## HfPtSi (space group F-43m)
GW (G₀W₀@PBE) results
theoretical smallest direct gap: 2.433 eV

## Al2InGaTeSe3, sheet
DFT (LDA) results
a: 3.836 Å
b-axis length: 6.649 Å
mean NN distance: 2.472 Å
geometric thickness (center to center of the outermost atoms): 5.107 Å
shortest bond length from Ga to its first coordination sphere: 2.490 Å
longest Ga–X distance (X = first-shell neighbor): 2.634 Å

## Cs2ClI (space group R-3m)
DFT (LDA) results
average volume per atom: 44.6 Å³/atom

## P2O3, ultrathin sheet
DFT-r2SCAN results
ionization potential: 6.64 eV

## PdNi7Si8 (space group Cm)
RPBE results
remark: doubtful: it includes the strain energy of another functional's geometry
ΔH_f: -0.41 eV atom⁻¹

## V4Co3Ni5Sn4 (space group P-43m)
DFT-PBE results
a: 6.023 Å
mass per unit volume: 8.731 g/cc
mean NN distance: 2.579 Å

## Nb2CuAl (space group Pmmm)
DFT-r2SCAN results
remark: without LO-TO splitting
highest phonon wavenumber at q = 0 (without LO–TO splitting): 352 cm-1

## Na3SbO4 (space group P-43n), +2% biaxial strain in the (111) plane
DFT-PBEsol results
average volume per atom: 15.2 Å³/atom
observed: unstrained Na3SbO4 (P2/c): volume = 12.21 Å³/atom (diffraction)

## Na4Cl3Br (space group P4/mmm)
SevenNet-0 (machine-learned potential) results
lowest optical-branch frequency at the BZ center (negative for an imaginary mode): -27.92 cm-1

## TaMo5N6 (space group C2/m), ε_[010] = +2.4%, uniaxial
PET-MAD-S 1.6 (machine-learned potential) results
energy difference ΔE with respect to the unstrained lattice: 5.054 meV per atom
uniaxial stress (tension positive): 6.705 GPa

## LuNi2B2C (space group I4/mmm), (110)-plane biaxial strain: +2.4%
DFT-PBEsol results
ε_⊥ (normal to the (110) plane): -1.177 %

## antiferrodistortive SrTiO3, uniaxial strain ∥ [001]: +2%, transverse dimensions constant
PBEsol+U results
energy difference ΔE with respect to the unstrained lattice: 4.498 meV per atom
uniaxial stress (tension positive): 6.159 GPa

## HfZrC2 (space group R-3m)
DFT-PBEsol results
average volume per atom: 12.5 Å³/atom

## CsFe2SiAs (space group I4mm), AFM, alternating (100) planes
DFT-PBEsol results
average volume per atom: 22.1 Å³/atom

## Ba3HfNb2O9 (space group P4/mmm)
LAK results
theoretical VBM–CBM gap: 0.00 eV

## cubic BaTiO3 (space group Pm-3m), ε_[111] = -1%, uniaxial
DFT-PBEsol results
remark: doubtful
harmonic mean of the directional hole effective masses: 1.122 m_0

## GeSi3 (space group R3m)
DFT-HSE06 results
theoretical VBM–CBM gap: 1.14 eV

## W2Ru (space group P-3m1)
DFT-PBE results
mass per unit volume: 16.69 g/cc
mean NN distance: 2.696 Å
a: 4.423 Å
unit-cell parameter c: 2.753 Å
mean distance between the ruthenium site and the 8 closest atoms: 2.738 Å

## Cd4Se3Te (space group Cm)
DFT (LDA) results
ΔH_f: -0.48 eV atom⁻¹

## HgZn3S4 (space group Cm)
HSE06@PBE results
theoretical smallest direct gap: 2.297 eV

## HfTi2NiSi4 (space group Pm), at 10 GPa
DFT-PBE results
density of states at the Fermi level: 0.505 states/eV per atom

## PtS2 (space group P-3m1), (0001)-plane biaxial strain: +2%, cell clamped out of plane
PBE+D3(BJ) results
mean NN distance: 2.416 Å
shortest bond length from S to its first coordination sphere: 2.416 Å
longest S–X distance (X = first-shell neighbor): 2.416 Å

## Ni3GeSi (space group Cmcm), [001], [100] shear strain component = +3%
DFT-PBEsol results
mean NN distance: 2.310 Å
shortest bond length from Ni to its first coordination sphere: 2.291 Å
longest Ni–X distance (X = first-shell neighbor): 2.644 Å

## Ge5Si (space group P-3m1), (0001)-plane biaxial strain: -2%
DFT-PBEsol results
theoretical VBM–CBM gap: 0.00 eV